Relaxed structures from a DFT study of Ru on As's site in As2Se3 (C2/m)

They can include metastable forms and reference structures, such as a clean host or a free molecule. Learned potentials proposed many of the starting structures, and made any amorphous part.

A periodic cell (As19RuSe30, charge -2, atomic moments summing to 0.6 μB), relaxed in r2SCAN+rVV10 with forces of up to 0.26 eV/Å left:
50
Lattice="-0.8078 0 9.4708 6.8407 -9.333 0.0162 6.8407 9.333 0.0162" pbc="T T T"
Se 5.103 1.571 0.024
Se 5.018 -1.926 0.095
Se 5.024 -5.658 0.309
Se 11.818 -0.068 0.287
Se 5.02 5.621 0.307
As 9.58 -3.853 1.227
As 2.771 -1.913 1.238
As 2.885 1.701 1.216
As 9.526 0.01 1.437
As 9.583 3.657 1.479
Se 7.212 -7.549 2.622
Se 7.094 3.723 2.745
Se 7.076 -3.862 2.777
Se 7.07 -0.037 2.814
Se 7.097 7.455 2.768
Se 10.398 1.801 3.135
Se 3.587 3.679 3.128
Se 3.53 -3.783 3.237
Se 10.251 -1.946 3.247
Se 3.567 -0.065 3.226
As 8.191 -5.746 4.025
As 1.312 -0.033 4.03
As 8.039 -1.998 4.144
As 8.133 5.63 4.104
As 7.882 1.84 4.205
As 5.382 1.977 5.282
As 4.73 5.646 5.308
As 4.716 -5.558 5.376
As 11.522 0.018 5.354
As 4.534 -1.596 5.881
Se 9.356 -3.856 6.279
Se 9.308 -0.015 6.295
Se 2.849 1.676 6.344
Se 9.327 3.663 6.28
Se 2.218 -1.972 6.458
Se 5.705 -7.498 6.703
Se 5.907 3.898 6.679
Se 5.669 7.474 6.697
Se 5.647 -3.732 6.827
Se 5.996 0.32 6.943
Ru 3.597 -0.217 7.769
As 3.386 3.524 7.996
As 3.266 -3.885 8.197
As 10.103 -1.935 8.213
As 10.131 1.805 8.223
Se 1.376 -0.109 9.02
Se 7.956 -5.77 9.114
Se 7.814 -1.956 9.211
Se 7.835 1.841 9.289
Se 7.816 5.552 9.292

A periodic cell (As19RuSe30, charge +2, net moment 3 μB), relaxed in HSE06 with forces of up to 0.26 eV/Å left:
50
Lattice="-0.8078 0 9.4708 6.8407 -9.333 0.0162 6.8407 9.333 0.0162" pbc="T T T"
Se 5.021 -1.753 0.181
Se 5.022 1.76 0.175
Se 5.007 -5.607 0.313
Se 11.831 -0.002 0.334
Se 5.013 5.606 0.303
As 9.556 -3.681 1.299
As 2.815 -1.916 1.339
As 2.815 1.919 1.338
As 9.55 3.683 1.298
As 9.558 0.001 1.352
Se 7.188 -7.491 2.714
Se 7.047 -3.768 2.699
Se 7.025 -0.003 2.702
Se 7.037 3.764 2.692
Se 7.182 7.488 2.711
Se 3.442 -3.707 3.21
Se 10.208 -1.884 3.222
Se 10.201 1.885 3.216
Se 3.451 3.697 3.217
Se 3.511 -0.008 3.266
As 7.957 -1.89 4.033
As 7.947 1.886 4.027
As 8.045 -5.614 4.08
As 1.286 -0.003 4.087
As 8.036 5.61 4.071
As 4.844 -1.904 5.367
As 4.845 1.899 5.364
As 4.85 -5.601 5.459
As 11.675 0.003 5.459
As 4.845 5.604 5.451
Se 9.452 -3.756 6.339
Se 9.452 0.004 6.342
Se 9.455 3.761 6.35
Se 2.683 -1.776 6.433
Se 2.683 1.769 6.426
Se 5.802 -7.478 6.783
Se 5.807 -3.744 6.777
Se 5.571 -0.004 6.829
Se 5.804 3.742 6.772
Se 5.799 7.481 6.778
Ru 3.376 -0.002 8.106
As 3.367 -3.786 8.174
As 10.186 -1.835 8.18
As 10.186 1.835 8.183
As 3.374 3.784 8.168
Se 7.92 -5.665 9.241
Se 7.891 -1.884 9.207
Se 1.263 0 9.245
Se 7.89 1.873 9.203
Se 7.916 5.664 9.232

A periodic cell (As19RuSe30, net moment 1 μB), relaxed in HSE06 with forces of up to 0.14 eV/Å left:
50
Lattice="-0.8078 0 9.4708 6.8407 -9.333 0.0162 6.8407 9.333 0.0162" pbc="T T T"
Se 4.99 -1.752 0.166
Se 4.992 1.753 0.164
Se 5.006 -5.571 0.328
Se 5.01 5.571 0.324
Se 11.822 0 0.35
As 9.57 -3.738 1.327
As 2.759 -1.818 1.289
As 9.558 0.003 1.332
As 2.761 1.822 1.287
As 9.567 3.742 1.329
Se 7.05 -3.772 2.72
Se 7.019 -0.002 2.712
Se 7.045 3.77 2.719
Se 7.103 -7.482 2.767
Se 7.1 7.482 2.769
Se 10.222 -1.863 3.243
Se 10.219 1.861 3.238
Se 3.465 -3.764 3.293
Se 3.479 -0.002 3.251
Se 3.47 3.757 3.295
As 7.973 -1.885 4.042
As 7.97 1.882 4.039
As 8.064 -5.617 4.105
As 1.243 -0.001 4.085
As 8.061 5.614 4.104
As 4.841 -1.926 5.303
As 4.842 1.922 5.301
As 4.771 -5.609 5.392
As 4.769 5.607 5.387
As 11.627 0 5.454
Se 9.413 -3.723 6.352
Se 2.685 -1.768 6.386
Se 9.417 0 6.391
Se 2.686 1.766 6.386
Se 9.413 3.722 6.354
Se 5.787 -3.751 6.704
Se 5.787 3.749 6.701
Se 5.757 -7.474 6.759
Se 5.559 -0.003 6.761
Se 5.758 7.474 6.755
Ru 3.401 -0.001 8.002
As 3.368 -3.739 8.19
As 10.178 -1.865 8.183
As 10.176 1.863 8.182
As 3.372 3.737 8.185
Se 7.924 -5.643 9.209
Se 7.898 -1.899 9.219
Se 1.197 -0.001 9.213
Se 7.896 1.891 9.219
Se 7.921 5.641 9.209

A periodic cell (As19RuSe30, charge -1), relaxed in HSE06 with forces of up to 0.24 eV/Å left:
50
Lattice="-0.8078 0 9.4708 6.8407 -9.333 0.0162 6.8407 9.333 0.0162" pbc="T T T"
Se 4.954 -1.749 0.146
Se 4.952 1.748 0.147
Se 5.007 -5.582 0.338
Se 5.008 5.583 0.338
Se 11.821 0.002 0.356
As 9.572 -3.75 1.31
As 2.745 -1.816 1.289
As 9.555 0.004 1.334
As 2.746 1.817 1.291
As 9.571 3.756 1.313
Se 7.022 0 2.736
Se 7.052 3.774 2.75
Se 7.101 -7.477 2.812
Se 7.054 -3.776 2.752
Se 7.102 7.477 2.811
Se 10.229 -1.865 3.235
Se 3.487 -0.001 3.247
Se 10.229 1.862 3.232
Se 3.478 -3.773 3.291
Se 3.481 3.77 3.296
As 8.082 -5.624 4.131
As 7.986 -1.886 4.055
As 1.259 -0.001 4.106
As 7.985 1.884 4.054
As 8.081 5.622 4.128
As 4.843 -1.932 5.292
As 4.841 1.931 5.289
As 4.773 -5.616 5.39
As 4.769 5.612 5.385
As 11.622 -0.002 5.467
Se 9.41 -3.702 6.331
Se 9.412 3.701 6.33
Se 2.68 -1.781 6.372
Se 9.414 -0.001 6.388
Se 2.679 1.779 6.375
Se 5.802 -3.758 6.698
Se 5.533 -0.001 6.743
Se 5.802 3.756 6.692
Se 5.764 -7.475 6.766
Se 5.762 7.471 6.764
Ru 3.399 -0.001 7.968
As 3.374 -3.702 8.173
As 10.171 -1.884 8.193
As 10.17 1.88 8.191
As 3.373 3.698 8.171
Se 7.914 -5.651 9.185
Se 7.884 -1.895 9.216
Se 1.217 0 9.199
Se 7.884 1.889 9.216
Se 7.912 5.647 9.186

A periodic cell (As19RuSe30, charge -2, net moment 1 μB), relaxed in HSE06 with forces of up to 0.11 eV/Å left:
50
Lattice="-0.8078 0 9.4708 6.8407 -9.333 0.0162 6.8407 9.333 0.0162" pbc="T T T"
Se 4.99 -1.774 0.086
Se 4.993 1.738 0.057
Se 4.98 -5.544 0.32
Se 11.799 -0.009 0.344
Se 5.009 5.672 0.337
As 9.581 -3.737 1.212
As 2.76 -1.867 1.171
As 2.822 1.811 1.301
As 9.628 3.599 1.447
As 9.595 0.112 1.471
Se 6.975 -0.006 2.748
Se 7.226 -7.473 2.785
Se 7.08 -3.774 2.821
Se 6.984 3.781 2.774
Se 7.177 7.483 2.839
Se 10.285 1.881 3.053
Se 3.598 0.015 3.214
Se 3.499 -3.802 3.329
Se 10.228 -1.785 3.28
Se 3.592 3.774 3.281
As 8.2 -5.631 4.141
As 8.002 -1.892 4.121
As 1.382 0.008 4.103
As 7.415 1.877 4.227
As 8.104 5.616 4.172
As 4.994 1.923 5.135
As 4.839 -1.952 5.221
As 4.736 5.629 5.301
As 4.767 -5.623 5.405
As 11.582 0.013 5.478
Se 9.388 -3.7 6.248
Se 2.689 -1.787 6.269
Se 9.39 3.686 6.336
Se 9.366 0.045 6.405
Se 2.598 1.785 6.477
Se 5.79 3.757 6.599
Se 5.799 -3.773 6.653
Se 5.515 -0.009 6.7
Se 5.756 7.494 6.697
Se 5.74 -7.478 6.796
Ru 3.376 -0.011 7.909
As 3.322 3.598 8.022
As 3.328 -3.745 8.183
As 10.12 1.859 8.159
As 10.168 -1.872 8.261
Se 7.888 5.774 9.085
Se 7.943 -5.651 9.191
Se 7.887 -1.971 9.168
Se 1.233 0.014 9.213
Se 7.88 1.908 9.231

A periodic cell (As19RuSe30, charge -3), relaxed in HSE06 with forces of up to 0.18 eV/Å left:
50
Lattice="-0.8078 0 9.4708 6.8407 -9.333 0.0162 6.8407 9.333 0.0162" pbc="T T T"
Se 4.969 1.755 0.029
Se 4.981 -1.768 0.082
Se 4.998 -5.537 0.288
Se 11.824 -0.003 0.276
Se 5.001 5.705 0.376
As 9.563 -3.748 1.25
As 2.753 -1.859 1.168
As 2.802 1.812 1.28
As 9.598 0.131 1.506
As 9.66 3.596 1.456
Se 7.25 -7.509 2.821
Se 7.087 -3.758 2.818
Se 7.062 0.023 2.767
Se 7.032 3.798 2.831
Se 7.18 7.494 2.882
Se 10.46 1.887 3.004
Se 3.651 0.003 3.141
Se 3.583 3.77 3.212
Se 3.539 -3.773 3.335
Se 10.248 -1.775 3.314
As 8.013 -1.915 4.13
As 1.467 -0.002 4.106
As 8.244 -5.658 4.154
As 8.137 5.624 4.197
As 7.501 1.882 4.3
As 5.109 1.906 5.106
As 4.87 -1.954 5.21
As 4.706 5.622 5.288
As 4.693 -5.627 5.39
As 11.482 0.003 5.453
Se 9.348 -3.71 6.215
Se 2.714 -1.767 6.252
Se 9.333 3.723 6.332
Se 9.293 0.04 6.426
Se 2.393 1.799 6.531
Se 5.801 -3.793 6.624
Se 5.755 3.75 6.607
Se 5.538 0.002 6.697
Se 5.713 7.491 6.663
Se 5.663 -7.494 6.774
Ru 3.408 -0.023 7.901
As 3.238 3.551 7.959
As 10.113 1.827 8.15
As 3.327 -3.743 8.176
As 10.147 -1.896 8.313
Se 7.894 5.764 9.075
Se 7.892 -5.606 9.247
Se 7.862 -1.955 9.201
Se 1.246 -0.004 9.175
Se 7.862 1.908 9.287

A periodic cell (As19RuSe30, charge +1), relaxed in HSE06:
50
Lattice="-0.8078 0 9.4708 6.8407 -9.333 0.0162 6.8407 9.333 0.0162" pbc="T T T"
Se 5.031 -1.75 0.124
Se 5.006 1.791 0.12
Se 5.015 5.526 0.298
Se 5.009 -5.574 0.353
Se 11.8 -0.011 0.364
As 9.571 -3.704 1.347
As 2.816 -1.811 1.303
As 9.541 0.03 1.323
As 2.786 1.859 1.317
As 9.577 3.748 1.346
Se 7.064 -3.787 2.712
Se 6.983 -0.016 2.736
Se 7.035 3.755 2.71
Se 7.162 7.476 2.732
Se 7.143 -7.512 2.775
Se 10.219 -1.862 3.195
Se 10.207 1.824 3.189
Se 3.465 -3.803 3.276
Se 3.53 -0.001 3.324
Se 3.489 3.742 3.292
As 7.981 -1.902 4.039
As 7.955 1.871 4.029
As 8.078 -5.625 4.101
As 1.288 -0.013 4.11
As 8.059 5.595 4.085
As 4.84 -1.906 5.347
As 4.87 1.925 5.311
As 4.801 -5.603 5.413
As 4.832 5.603 5.394
As 11.662 0.004 5.462
Se 9.453 -3.754 6.337
Se 9.429 3.717 6.346
Se 2.692 -1.77 6.444
Se 9.434 -0.014 6.388
Se 2.718 1.761 6.424
Se 5.784 -3.752 6.746
Se 5.786 3.765 6.741
Se 5.785 -7.483 6.765
Se 5.588 0.007 6.783
Se 5.789 7.474 6.758
Ru 3.427 0.057 8.029
As 3.382 -3.725 8.199
As 10.164 -1.831 8.169
As 10.174 1.885 8.185
As 3.345 3.773 8.194
Se 7.933 -5.69 9.236
Se 7.899 -1.954 9.194
Se 1.242 -0.003 9.232
Se 7.902 1.917 9.192
Se 7.941 5.708 9.258

A periodic cell (As19RuSe30, charge +1, net moment 2 μB), relaxed in HSE06:
50
Lattice="-0.8078 0 9.4708 6.8407 -9.333 0.0162 6.8407 9.333 0.0162" pbc="T T T"
Se 5.023 -1.768 0.14
Se 5.025 1.755 0.127
Se 5.009 -5.57 0.328
Se 5.006 5.556 0.32
Se 11.816 0.004 0.373
As 9.57 -3.678 1.324
As 2.795 -1.847 1.316
As 9.554 0.031 1.327
As 2.807 1.862 1.317
As 9.574 3.732 1.339
Se 7.196 -7.485 2.716
Se 7.05 -3.765 2.728
Se 7.002 -0.006 2.73
Se 7.044 3.755 2.714
Se 7.171 7.478 2.729
Se 10.223 -1.874 3.196
Se 10.209 1.84 3.198
Se 3.467 -3.781 3.294
Se 3.52 -0.015 3.253
Se 3.472 3.744 3.288
As 7.976 -1.886 4.046
As 7.962 1.876 4.044
As 8.069 -5.614 4.107
As 1.284 -0.002 4.086
As 8.059 5.598 4.102
As 4.831 1.922 5.322
As 4.816 -5.619 5.417
As 4.83 -1.915 5.353
As 4.815 5.617 5.416
As 11.681 0 5.483
Se 9.441 3.703 6.342
Se 9.446 -3.73 6.355
Se 2.66 -1.768 6.412
Se 9.448 -0.017 6.379
Se 2.676 1.76 6.408
Se 5.793 -3.756 6.736
Se 5.783 3.747 6.733
Se 5.802 -7.482 6.784
Se 5.577 0.006 6.789
Se 5.803 7.478 6.783
Ru 3.408 0.012 8.035
As 3.369 -3.736 8.198
As 10.176 -1.829 8.185
As 10.181 1.883 8.179
As 3.362 3.766 8.196
Se 7.932 -5.694 9.241
Se 7.896 -1.915 9.192
Se 1.248 -0.003 9.232
Se 7.905 1.914 9.197
Se 7.924 5.671 9.238

A periodic cell (As19RuSe30, charge +2, net moment 3 μB), relaxed in DD-RSH-CAM with forces of up to 0.20 eV/Å left:
50
Lattice="-0.8078 0 9.4708 6.8407 -9.333 0.0162 6.8407 9.333 0.0162" pbc="T T T"
Se 5.029 -1.755 0.186
Se 5.032 1.76 0.181
Se 5.01 -5.608 0.314
Se 11.833 -0.002 0.342
Se 5.017 5.607 0.304
As 9.551 -3.693 1.308
As 2.809 -1.902 1.335
As 2.81 1.904 1.335
As 9.544 3.694 1.306
As 9.55 0.002 1.358
Se 7.193 -7.493 2.71
Se 7.046 -3.768 2.691
Se 7.018 -0.004 2.69
Se 7.034 3.764 2.683
Se 7.184 7.49 2.707
Se 3.457 -3.703 3.215
Se 10.211 -1.883 3.229
Se 10.203 1.886 3.223
Se 3.465 3.693 3.223
Se 3.514 -0.008 3.263
As 7.951 -1.887 4.04
As 7.94 1.883 4.034
As 8.049 -5.612 4.091
As 1.279 -0.003 4.104
As 8.039 5.606 4.081
As 4.85 -5.608 5.443
As 4.834 -1.898 5.367
As 11.677 0.004 5.442
As 4.835 1.894 5.363
As 4.845 5.612 5.434
Se 9.446 -3.752 6.334
Se 9.447 0.004 6.335
Se 9.448 3.756 6.344
Se 2.656 -1.771 6.431
Se 2.657 1.764 6.423
Se 5.8 -7.482 6.796
Se 5.799 -3.747 6.78
Se 5.594 -0.004 6.815
Se 5.795 3.747 6.773
Se 5.796 7.486 6.791
Ru 3.412 0 8.086
As 3.375 -3.776 8.17
As 10.191 -1.838 8.176
As 10.191 1.838 8.179
As 3.382 3.774 8.165
Se 7.918 -5.666 9.247
Se 7.892 -1.886 9.214
Se 1.27 0.001 9.238
Se 7.89 1.873 9.21
Se 7.913 5.664 9.237

A periodic cell (As19RuSe30, net moment 1 μB), relaxed in DD-RSH-CAM:
50
Lattice="-0.8078 0 9.4708 6.8407 -9.333 0.0162 6.8407 9.333 0.0162" pbc="T T T"
Se 5.001 -1.756 0.165
Se 5.003 1.757 0.163
Se 5.013 -5.574 0.326
Se 11.829 0 0.347
Se 5.017 5.574 0.322
As 9.568 -3.738 1.326
As 2.76 -1.821 1.293
As 9.554 0.003 1.335
As 2.762 1.826 1.291
As 9.564 3.741 1.328
Se 7.053 -3.774 2.717
Se 7.024 -0.002 2.711
Se 7.048 3.772 2.717
Se 7.109 -7.48 2.764
Se 7.106 7.48 2.766
Se 10.226 1.864 3.246
Se 3.476 -3.76 3.297
Se 10.229 -1.866 3.251
Se 3.49 -0.002 3.258
Se 3.481 3.754 3.298
As 7.969 1.883 4.049
As 8.067 -5.618 4.115
As 7.972 -1.886 4.051
As 1.246 -0.001 4.091
As 8.063 5.616 4.114
As 4.833 -1.923 5.303
As 4.834 1.919 5.301
As 4.765 -5.606 5.379
As 11.625 0 5.442
As 4.763 5.605 5.374
Se 9.402 -3.722 6.345
Se 9.403 3.721 6.348
Se 2.668 -1.769 6.382
Se 9.412 0 6.384
Se 2.669 1.768 6.382
Se 5.784 -3.751 6.708
Se 5.783 3.749 6.704
Se 5.75 -7.471 6.759
Se 5.567 -0.003 6.762
Se 5.751 7.471 6.755
Ru 3.4 -0.001 8.003
As 3.375 -3.739 8.184
As 10.183 -1.865 8.181
As 10.181 1.863 8.18
As 3.378 3.737 8.178
Se 7.919 -5.646 9.211
Se 7.891 -1.897 9.222
Se 1.192 -0.001 9.214
Se 7.889 1.89 9.222
Se 7.916 5.643 9.21

A periodic cell (As19RuSe30, charge -1), relaxed in DD-RSH-CAM with forces of up to 0.14 eV/Å left:
50
Lattice="-0.8078 0 9.4708 6.8407 -9.333 0.0162 6.8407 9.333 0.0162" pbc="T T T"
Se 4.976 -1.757 0.155
Se 4.976 1.757 0.156
Se 5.008 -5.582 0.335
Se 11.822 0.001 0.347
Se 5.009 5.583 0.334
As 9.564 -3.752 1.315
As 2.753 -1.809 1.28
As 9.55 0.003 1.338
As 2.754 1.809 1.281
As 9.563 3.757 1.318
Se 7.057 -3.777 2.741
Se 7.035 -0.001 2.729
Se 7.055 3.775 2.739
Se 7.111 -7.476 2.808
Se 7.11 7.476 2.807
Se 10.232 -1.868 3.247
Se 3.493 -0.001 3.243
Se 10.231 1.866 3.245
Se 3.488 -3.765 3.286
Se 3.49 3.76 3.291
As 8.088 -5.624 4.139
As 7.981 -1.891 4.066
As 1.265 -0.001 4.125
As 7.979 1.889 4.065
As 8.087 5.622 4.136
As 4.838 -1.922 5.284
As 4.836 1.921 5.282
As 4.764 -5.611 5.381
As 4.76 5.608 5.376
As 11.617 -0.002 5.452
Se 9.397 -3.709 6.329
Se 9.399 3.708 6.329
Se 2.68 -1.784 6.365
Se 9.406 -0.001 6.384
Se 2.678 1.783 6.366
Se 5.792 -3.75 6.701
Se 5.534 -0.001 6.747
Se 5.792 3.748 6.695
Se 5.75 -7.472 6.766
Se 5.749 7.469 6.763
Ru 3.388 0.001 7.987
As 3.38 -3.699 8.171
As 10.179 -1.884 8.188
As 10.178 1.881 8.187
As 3.379 3.695 8.168
Se 7.915 -5.645 9.187
Se 7.886 -1.893 9.224
Se 1.191 -0.001 9.207
Se 7.885 1.888 9.223
Se 7.913 5.642 9.188

A periodic cell (As19RuSe30, charge -2, net moment 1 μB), relaxed in DD-RSH-CAM with forces of up to 0.12 eV/Å left:
50
Lattice="-0.8078 0 9.4708 6.8407 -9.333 0.0162 6.8407 9.333 0.0162" pbc="T T T"
Se 4.998 -1.774 0.101
Se 4.999 1.749 0.061
Se 4.992 -5.555 0.318
Se 11.811 -0.002 0.33
Se 5.011 5.66 0.327
As 9.575 -3.737 1.224
As 2.754 -1.854 1.187
As 2.804 1.815 1.282
As 9.574 0.104 1.462
As 9.614 3.611 1.456
Se 6.995 -0.011 2.749
Se 7.223 -7.482 2.792
Se 7.085 -3.779 2.802
Se 6.994 3.788 2.772
Se 7.173 7.481 2.842
Se 10.29 1.875 3.084
Se 3.6 0.017 3.213
Se 3.522 -3.791 3.321
Se 10.244 -1.801 3.279
Se 3.581 3.769 3.262
As 8.013 -1.912 4.123
As 1.38 0.005 4.118
As 8.19 -5.637 4.153
As 7.499 1.879 4.207
As 8.118 5.625 4.18
As 4.993 1.924 5.144
As 4.84 -1.95 5.218
As 4.72 5.635 5.292
As 4.752 -5.62 5.387
As 11.57 0.007 5.454
Se 9.366 -3.707 6.254
Se 2.679 -1.781 6.281
Se 9.374 3.698 6.33
Se 9.356 0.038 6.393
Se 2.606 1.782 6.456
Se 5.784 3.764 6.607
Se 5.797 -3.774 6.655
Se 5.526 -0.008 6.694
Se 5.736 7.491 6.705
Se 5.729 -7.485 6.788
Ru 3.395 -0.014 7.924
As 3.33 3.617 8.025
As 3.334 -3.738 8.175
As 10.158 -1.868 8.248
As 10.142 1.866 8.171
Se 7.89 5.748 9.111
Se 7.924 -5.647 9.185
Se 7.868 -1.945 9.187
Se 1.225 0.009 9.196
Se 7.871 1.902 9.251

A periodic cell (As19RuSe30, charge -3), relaxed in DD-RSH-CAM with forces of up to 0.14 eV/Å left:
50
Lattice="-0.8078 0 9.4708 6.8407 -9.333 0.0162 6.8407 9.333 0.0162" pbc="T T T"
Se 4.977 1.761 0.029
Se 4.993 -1.767 0.083
Se 5.005 -5.543 0.281
Se 11.835 -0.001 0.269
Se 5.009 5.697 0.361
As 2.757 -1.855 1.178
As 9.563 -3.744 1.255
As 2.797 1.821 1.278
As 9.59 0.129 1.501
As 9.653 3.601 1.461
Se 7.259 -7.512 2.822
Se 7.093 -3.763 2.813
Se 7.071 0.02 2.762
Se 7.04 3.8 2.822
Se 7.191 7.494 2.88
Se 10.469 1.887 3.015
Se 3.668 0.002 3.145
Se 3.594 3.766 3.214
Se 3.553 -3.769 3.336
Se 10.263 -1.787 3.315
As 8.021 -1.924 4.137
As 1.478 0 4.121
As 8.25 -5.666 4.172
As 8.143 5.625 4.208
As 7.51 1.883 4.298
As 5.098 1.9 5.103
As 4.864 -1.95 5.204
As 4.694 5.619 5.276
As 4.677 -5.624 5.371
As 11.471 0 5.436
Se 9.33 -3.713 6.218
Se 2.703 -1.768 6.256
Se 9.315 3.726 6.331
Se 9.28 0.035 6.419
Se 2.384 1.799 6.525
Se 5.79 -3.792 6.628
Se 5.742 3.748 6.616
Se 5.54 0.004 6.698
Se 5.699 7.487 6.665
Se 5.654 -7.492 6.767
Ru 3.405 -0.02 7.907
As 3.247 3.56 7.958
As 10.129 1.834 8.15
As 3.33 -3.739 8.17
As 10.149 -1.889 8.299
Se 7.888 5.757 9.089
Se 7.882 -5.607 9.25
Se 7.854 -1.944 9.211
Se 1.239 -0.003 9.178
Se 7.858 1.905 9.297

A periodic cell (As19RuSe30, charge +1), relaxed in DD-RSH-CAM:
50
Lattice="-0.8078 0 9.4708 6.8407 -9.333 0.0162 6.8407 9.333 0.0162" pbc="T T T"
Se 5.039 -1.749 0.123
Se 5.012 1.798 0.114
Se 5.024 5.535 0.295
Se 5.015 -5.577 0.352
Se 11.804 -0.013 0.357
As 9.569 -3.711 1.348
As 2.821 -1.814 1.31
As 9.535 0.024 1.323
As 2.792 1.861 1.322
As 9.572 3.747 1.343
Se 7.065 -3.791 2.711
Se 6.987 -0.016 2.732
Se 7.038 3.758 2.704
Se 7.173 7.473 2.733
Se 7.151 -7.513 2.778
Se 10.218 -1.861 3.204
Se 10.21 1.829 3.193
Se 3.472 -3.799 3.277
Se 3.538 -0.003 3.327
Se 3.498 3.738 3.294
As 7.974 -1.904 4.05
As 7.95 1.873 4.035
As 8.077 -5.626 4.115
As 1.291 -0.014 4.126
As 8.06 5.595 4.098
As 4.833 -1.899 5.347
As 4.864 1.918 5.315
As 4.796 -5.599 5.405
As 11.658 0.007 5.45
As 4.831 5.599 5.382
Se 9.444 -3.745 6.319
Se 9.42 3.718 6.34
Se 2.678 -1.772 6.441
Se 9.426 -0.008 6.379
Se 2.704 1.765 6.419
Se 5.787 3.766 6.745
Se 5.779 -7.481 6.767
Se 5.779 -3.749 6.751
Se 5.592 0.004 6.785
Se 5.782 7.474 6.757
Ru 3.424 0.056 8.029
As 3.39 -3.72 8.193
As 10.168 -1.839 8.163
As 10.179 1.884 8.183
As 3.358 3.767 8.183
Se 7.934 -5.696 9.239
Se 7.892 -1.959 9.199
Se 1.245 -0.003 9.237
Se 7.896 1.915 9.195
Se 7.937 5.716 9.262

A periodic cell (As19RuSe30, charge +1, net moment 2 μB), relaxed in DD-RSH-CAM with forces of up to 0.12 eV/Å left:
50
Lattice="-0.8078 0 9.4708 6.8407 -9.333 0.0162 6.8407 9.333 0.0162" pbc="T T T"
Se 5.035 -1.765 0.136
Se 5.027 1.764 0.128
Se 5.017 -5.575 0.323
Se 5.018 5.566 0.31
Se 11.824 0.003 0.367
As 9.569 -3.696 1.331
As 2.797 -1.85 1.317
As 9.548 0.019 1.328
As 2.801 1.857 1.325
As 9.569 3.729 1.337
Se 7.185 -7.486 2.73
Se 7.06 -3.769 2.724
Se 7.01 -0.004 2.726
Se 7.049 3.759 2.706
Se 7.183 7.477 2.722
Se 10.23 -1.867 3.21
Se 10.215 1.851 3.207
Se 3.475 -3.773 3.295
Se 3.528 -0.018 3.26
Se 3.491 3.752 3.305
As 8.078 -5.614 4.119
As 7.977 -1.885 4.056
As 1.283 -0.001 4.098
As 7.961 1.88 4.05
As 8.061 5.599 4.11
As 4.831 -1.907 5.342
As 4.829 1.919 5.315
As 4.808 -5.617 5.405
As 4.802 5.614 5.4
As 11.676 0.004 5.465
Se 9.431 -3.721 6.348
Se 9.43 3.711 6.343
Se 2.654 -1.771 6.406
Se 9.441 -0.008 6.366
Se 2.666 1.763 6.397
Se 5.781 -3.757 6.74
Se 5.771 3.748 6.738
Se 5.79 -7.479 6.787
Se 5.582 0.004 6.789
Se 5.784 7.478 6.783
Ru 3.409 0.001 8.024
As 3.378 -3.738 8.188
As 10.183 -1.842 8.181
As 10.187 1.873 8.179
As 3.373 3.756 8.189
Se 7.929 -5.689 9.25
Se 7.889 -1.919 9.207
Se 1.247 -0.003 9.238
Se 7.897 1.908 9.206
Se 7.918 5.674 9.241
